Within PET-OMat-S (machine-learned potential), orthorhombic barium erbium nickel oxide (BaEr2NiO5) (Immm) is found to have a volume per atom of 14 A^3/atom. Experimentally, BaEr2NiO5 (Immm) has a volume of 13.44 Å³/atom (diffraction).

Within DFT-r2SCAN, rhombohedral rubidium dibromoiodide (R-3m) is found to have a volume per atom of 55 A^3/atom.